1. RuNi2Al3 (P-3m1), +0.75% biaxial strain in the (11-20) plane: r2SCAN lattice constant a 4.123 Å, lattice constant c 5.089 Å, density 6.678 g/cm³, mean distance to the nearest neighbour 2.500 Å, shortest distance from Ni to its first shell of neighbours 2.486 Å, longest distance from Ni to its first shell of neighbours 2.555 Å
2. KSbI4 (C2/m): r²SCAN+D3(BJ) lattice constant a 13.85 Å, lattice constant b 4.446 Å, lattice constant c 8.618 Å, density 4.308 g/cm³, mean distance to the nearest neighbour 3.108 Å, β of the conventional cell 103.8 °
3. intermetallic Hf3CdHg2Ga6 (C2/m), at 12 GPa: r2SCAN lattice constant a 9.719 Å, lattice constant b 5.827 Å, lattice constant c 7.000 Å, density 12.31 g/cm³, mean distance to the nearest neighbour 2.821 Å, shortest distance from Hg to its first shell of neighbours 2.830 Å
4. paramontroseite VO2 (Pnma), -1% uniaxial strain along [001]: r2SCAN lattice constant a 9.344 Å, lattice constant b 2.838 Å, lattice constant c 4.759 Å, density 4.364 g/cm³, mean distance to the nearest neighbour 1.845 Å, shortest distance from O to its first shell of neighbours 1.834 Å; vs expt.: VO2 (Pnma): a = 9.446 Å (quoted from Muller and Joubert, on the paper's own axes); unstrained VO2 (paramontroseite, orthorhombic, Pnma): density 4 g/cm³
5. Cu2CoSnS4 (copper cobalt tin sulfide) (Fmm2): PBEsol lattice constant a 7.525 Å, lattice constant b 7.559 Å, lattice constant c 10.48 Å, density 4.827 g/cm³, mean distance to the nearest neighbour 2.251 Å; vs expt.: Cu2CoSnS4 (tetragonal, I-42m): density 4.56 g/cm³ (calculated from lattice parameters, X-ray)
6. wurtzite-stannite CdCu2SiS4, -0.75% biaxial strain in the (010) plane: HSE06 lattice constant a 7.584 Å, lattice constant b 6.549 Å, lattice constant c 6.220 Å, density 4.255 g/cm³, mean distance to the nearest neighbour 2.227 Å, shortest distance from S to its first shell of neighbours 2.131 Å; vs expt.: CdCu2SiS4 (Pmn21): a = 7.6, b = 6.48, c = 6.25 Å (diffraction, on the paper's own axes); unstrained CdCu2SiS4 (wurtz-stannite, Pmn21): density 4.258 g/cm³ (300 K, X-ray)
7. MoCl6 (molybdenum chloride) (P-31m): HSE06+D3 lattice constant a 6.213 Å, lattice constant c 5.697 Å, density 2.691 g/cm³, mean distance to the nearest neighbour 2.277 Å, shortest distance from Cl to its first shell of neighbours 2.277 Å, longest distance from Cl to its first shell of neighbours 2.277 Å
8. C8H32B6CrO2 (P21/c): r²SCAN+rVV10 (remark: not the ground state) lattice constant a 8.879 Å, lattice constant b 8.425 Å, lattice constant c 12.34 Å, mean distance to the nearest neighbour 1.180 Å, β of the conventional cell 123.3 °, longest distance from Cr to its first shell of neighbours 1.999 Å; vs expt.: a = 9.224, b = 8.725 Å (single crystal, 193 K, single-crystal X-ray diffraction, on the paper's own axes)